r2SCAN gives the (001) facet of RbAgS3 (rubidium silver sulfide) [C2/c] (thickness t = 3.5 Å) a theoretical band gap of 2.5 eV.

r2SCAN predicts that Bi substituting for Te in SrTeO3 [P21/c] (1 in 8) has a net spin moment of the cell of 1 μB and a largest spin moment on one atom of 0.275 μB.

r2SCAN gives CaRh2B2 (calcium rhodium boride) [Fddd] a lattice constant a of 5.926 Å, a lattice constant b of 9.225 Å, a lattice constant c of 10.51 Å, a density of 6.186 g/cm³, a mean distance to the nearest neighbour of 2.244 Å and a shortest distance between two atoms of 2.058 Å. Measurements on it find a = 5.832, b = 9.24, c = 10.606 Å (diffraction, on the paper's own axes).

r2SCAN gives a sheet of WSeTe a work function of 4.7 eV.

PBEsol+DMFT gives the (110) facet of Cr-Mn-Al compound CrMn2Al [P4/mmm] (thickness t = 8.0 Å) a largest lasting moment of a d shell in the paramagnet of 1.745 μB, a largest instantaneous moment of a d shell of 2.614 μB and a mass enhancement of the quasiparticles of 2.624.

HSE06 gives Zn2AlNO2 [Cmc21] a lattice constant a of 9.490 Å, a lattice constant b of 5.545 Å, a lattice constant c of 5.172 Å, a density of 4.972 g/cm³, a mean distance to the nearest neighbour of 1.865 Å and a shortest distance between two atoms of 1.815 Å.

HSE12s gives the (110) facet of Cs2LiFeCl6 (cesium lithium iron chloride) [Fm-3m] (thickness t = 10.6 Å) (remark: not the ground state) a largest spin moment on one atom of 4.226 μB.

BEEF-vdW predicts that a substitutional zinc impurity at the aluminum site in ordered Ga0.75Al0.25P0.25As0.75 [Pmm2] (substituted fraction x = 1/4) (remark: doubtful: it includes the strain energy of another functional's geometry) has a substitution energy of 1.0 eV.

HSE06 gives the (11-20) facet of Hf4AuZnC2 (hafnium gold zinc carbide) [P-6m2] (thickness t = 8.1 Å) (remark: doubtful: it includes the strain energy of another functional's geometry) a surface energy of 2.1 J/m².

r2SCAN gives a substitutional palladium impurity at the silver site (site 1 of 3) in Ag-Cu compound Ag5Cu2 [R-3m] (substituted fraction x = 1/20) a density of states within about 0.4 eV of the Fermi level of 0.259 states/eV per atom.

SOGGA predicts that a substitutional gallium impurity at the germanium site (site 3 of 3) in La2Pt3AgGe4 (lanthanum platinum silver germanide) [C222] (substituted fraction x = 1/12) (remark: doubtful: it includes the strain energy of another functional's geometry) has a substitution energy of 0.2 eV.

PBEsol gives a film, in (10-10) orientation, of Pd-In-Bi compound Pd6InBi2 (slab thickness of about 13 Å, surface indexed in the ordered cell) a work function of 4.4 eV.